DFT results

| crystal | symmetry | case | measured | theory | calculated minimum direct band gap [eV] |
|---|---|---|---|---|---|
| Al3P2As | Imm2 | +1.6% biaxial strain in the (001) plane | - | HSE06 | 2.341 |
| Cs-Rb-K-Bi compound CsRbKBi | F-43m | on the lattice of CsRbKSb | - | TASK | 2.587 |
| AlIn3P4 | P-43m | -3% uniaxial strain along [111], other dimensions held | AlIn3P4 (alloy, P63mc): band gap = 2.05 eV (nanostructure, 300 K, cathodoluminescence) | PBE0 | 2.756 |
| Bi₂WO₆ (bismuth tungstate) | Aea2 | - | - | SCAN+rVV10 | 2.482 |